Calculated properties

Compound & Symmetry & System & Functional & Remark & Result & lab value \\
\hline
Cs2 Sc1 Se4 Y1 & P$\bar{3}$m1 & at the lattice parameters of Cs$_{2}$YScS$_{4}$ & PBEsol & - & shear modulus (Hill average) 31.13 GPa; Young's modulus (Hill average) 80.70 GPa; elastic constant C11 90.86 GPa; elastic constant C12 45.66 GPa; elastic constant C13 51.22 GPa & - \\
Ga2CrTeO8 & Cmmm & -1.2% biaxial strain in the (001) plane & HSE06 & - & calculated band gap 2.1 eV & - \\
cubic CaSiO$_{3}$ perovskite & Pm$\bar{3}$m & under biaxial strain of -2.25% in the (001) plane & PBEsol & - & energy relative to the unstrained cell 12.63 meV/atom; mean in-plane stress, positive in tension -10.35 GPa & - \\
Fe5 Ir1 & Amm2 & shear strain of +0.75% between the [100] and [001] directions & HSEsol & - & density of states within about 0.2 eV of the Fermi level 0.470 states/eV per atom; spin polarisation near the Fermi level -39.64 % & - \\
Ga1 Mn1 Nb1 & P6$_{3}$/mmc & - & rMGGAC & - & net magnetic moment 0.9 μB per atom & - \\
C$_{22}$H$_{32}$Se$_{4}$ & P$\bar{1}$ & - & rVV10 & - & volume 9 Å³ per atom & - \\
TaFeIrNi & Pmmm & - & LDA & - & orbital moment of the most magnetic element 0.080 μB; Poisson's ratio (Hill average) 0.275; longitudinal speed of sound in a polycrystal 5.417 km/s; transverse speed of sound in a polycrystal 3.019 km/s; elastic Debye temperature 429.7 K & - \\
Au2 Li1 & Fd$\bar{3}$m & - & LDA & - & volume 19 Å³ per atom & - \\
Al3MoC4 & R-3m & on the lattice of Ti3MoC4 & r2SCAN & - & bulk modulus 190 GPa & - \\
Pr2O3 & P-3m1 & -2.4% biaxial strain in the (11-20) plane & PBEsol & - & calculated band gap 0.0 eV & unstrained Pr2O3 (P-3m1): band gap 3.9 eV (single crystal, optical absorption edge) \\
C$_{3}$H$_{3}$IN$_{2}$O$_{3}$ & P2$_{1}$/m & under 1.5 GPa & LDA & - & calculated band gap 2.5 eV & - \\
Ge2 O8 Si1 Sn1 & P$\bar{4}$ & - & PBEsol & - & calculated band gap 3.3 eV & - \\
high-pressure clinoenstatite (MgSiO$_{3}$) & - & shear strain of +5.4% between the [001] and [010] directions & r2SCAN & - & mean electron effective mass 0.42 electron masses & - \\
C2 O4 Pb1 & C2/c & at the lattice parameters of SnC$_{2}$O$_{4}$ & HSE06+BSE & - & binding energy of the lowest direct exciton 1.916 eV & - \\
Ti1 Zn3 Zr2 & P4/mmm & - & WC & - & density of states within about 0.2 eV of the Fermi level 0.355 states/eV per atom & - \\
Al2 In2 P3 Sb1 & R3m & under biaxial strain of -3% in the (11$\bar{2}$0) plane & r2SCAN & - & strain normal to the (11-20) plane 2.267 % & - \\
Nb11 Ti1 & Immm & under 2 GPa & r2SCAN & - & density of states within about 0.4 eV of the Fermi level 1.380 states/eV per atom & - \\
chalcopyrite CuGaTe$_{2}$ & - & +3% [100] uniaxial strain & GLLB-SC & - & hole mass (harmonic mean over directions) 0.150 m_e & CuGaTe2 (I-42d): hole mass 0.65 m_e (powder, doped, 300 K, density-of-states mass from measured Seebeck and Hall data) \\
Co1 O4 Pd1 Zn1 & Imma & - & r2SCAN & - & density of states within about 0.4 eV of the Fermi level 0.341 states/eV per atom & - \\
Cu2 Ge4 La3 & C2/m & +1.2% [100] uniaxial strain & r2SCAN & - & volume 23 Å³ per atom & - \\
Sc5HfAg4 & P4/mmm & - & PET-OMat-S (machine-learned potential) & without LO-TO splitting & highest zone-center phonon frequency 196 cm⁻¹ & - \\
Ni2Mo2AgCu3 & P4mm & - & PBEsol & - & formation energy 0.1 eV per atom & - \\
Co1 Ga1 U1 & P$\bar{6}$2m & - & SevenNet-l3i5 (machine-learned potential) & - & formation energy -0.3 eV per atom & - \\
Ru2Co3Ni & Pm & at 4.5 GPa & PBEsol & - & volume 11 Å³ per atom & - \\